First-principles data

MgCd₃O₄ (Amm2, #38) | r²SCAN | unit-cell parameter a: 3.513 Å | b: 8.686 Å | c: 8.318 Å | theoretical density: 5.568 g/cm3 | mean nearest-neighbour distance: 2.076 Å | minimum atomic pair distance r_min: 1.986 Å
lautite (CuAsS) | PBEsol | unit-cell parameter a: 11.26 Å | b: 3.754 Å | c: 5.358 Å | theoretical density: 5.002 g/cm3 | mean nearest-neighbour distance: 2.262 Å | minimum atomic pair distance r_min: 2.249 Å; vs experimental value: a = 11.347, b = 3.753, c = 5.453 Å (298 K, diffraction, on the paper's own axes); CuAsS (lautite, Pna21): density = 4.9 g/cm³ (measured)
WMo (Pmm2), V substituting for W (site 3 of 4), 1 in 16 | PBEsol | unit-cell parameter a: 4.436 Å | b: 4.437 Å | c: 6.274 Å | ⟨dNN⟩ (dopant site, 8-fold coordination): 2.703 Å | change in average atomic volume: -0.547 %
In2GaAlSb4 (Pmm2), Mg substituting for In, 1 in 8 | PBEsol | unit-cell parameter a: 4.436 Å | b: 8.900 Å | c: 6.385 Å | ⟨dNN⟩ (dopant site, 4-fold coordination): 2.765 Å | change in average atomic volume: -0.367 %